Calculated properties

Al4PN2Sb (P3m1, trigonal); PBE; D(E) averaged from about 0.2 eV below to about 0.2 eV above EF 0.207 states/eV per atom
Fe4Co2PtNi (C2/m, monoclinic), +2% biaxial strain parallel to (001), zero out-of-plane strain; PET-OMat-S (machine-learned potential); E(ε) − E(0) 11.07 meV/atom; average in-plane stress (tensile positive) 7.033 GPa
ordered Zr0.5Ti0.5O2 (I4_1/amd, tetragonal), (100) plane strained biaxially by +0.5%; rigid-ion Morse (force field); volume per atom 12.4 Å^3/atom
In6AlAs7 (Cm, monoclinic), under uniaxial strain of +0.8% in the [100] direction; PBEsol; volume per atom 27.4 Å^3/atom
B1 AgF, (001) plane strained biaxially by +2.25%; WC; ⟨vF⟩ 2.204 10⁵ m/s
Au4VO4 (I-42m, tetragonal), under uniaxial strain of +3% in the [001] direction; PBEsol; average transverse strain -1.144 %
MgCdZnSe3 (P3m1, trigonal); PBE; bulk modulus B0 48 GPa
CaCo2O4 (Pnma, orthorhombic), under uniaxial strain of -0.5% in the [100] direction; r2SCAN; length of lattice vector a 8.736 Å; lattice constant b 2.907 Å; unit-cell edge length c 10.28 Å; calculated density 5.646 g/cc; ⟨dNN⟩ 1.971 Å; minimum first-shell distance around Ca 2.321 Å; vs measured: CaCo2O4 (Pnma): a = 8.789, b = 2.901, c = 10.282 Å (powder X-ray diffraction, on the paper's own axes)
Fe2CoPd (Amm2); MACE-MPA-0 (machine-learned potential); lowest zone-center optical phonon frequency (negative if imaginary) 97.53 cm^-1
AgCuMnO3 (Pnna, orthorhombic); PBE+U; magnetic moment 0.50 μ_B/atom
ZrCo3B2 (P6/mmm, hexagonal), under uniaxial strain of -1% in the [11-20] direction; PBE; D(E) averaged from about 0.2 eV below to about 0.2 eV above EF 0.559 states/eV per atom; E(ε) − E(0) 0.912 meV/atom; σ_uniaxial (tensile > 0) -3.014 GPa
Cd5OSe4 (I4/mmm); MACE-MPA-0 (machine-learned potential); bulk modulus B0 55 GPa
CuPt-ordered Ga0.5Al0.5As, (0001) plane strained biaxially by +2%; PET-MAD-S 1.6 (machine-learned potential); E(ε) − E(0) 8.564 meV/atom; average in-plane stress (tensile positive) 2.884 GPa
W3GeSi5 (Fmm2, orthorhombic); PBEsol; length of lattice vector a 4.555 Å; lattice constant b 13.66 Å; unit-cell edge length c 7.875 Å; calculated density 10.36 g/cc; ⟨dNN⟩ 2.592 Å; minimum first-shell distance around Ge 2.613 Å
AlBNP (P3m1, trigonal), (0001) plane strained biaxially by -2%; PBE; E(ε) − E(0) 13.09 meV/atom; average in-plane stress (tensile positive) -9.234 GPa
double perovskite Ba2ZnMoO6; PBE; ΔEf -2.37 eV atom⁻¹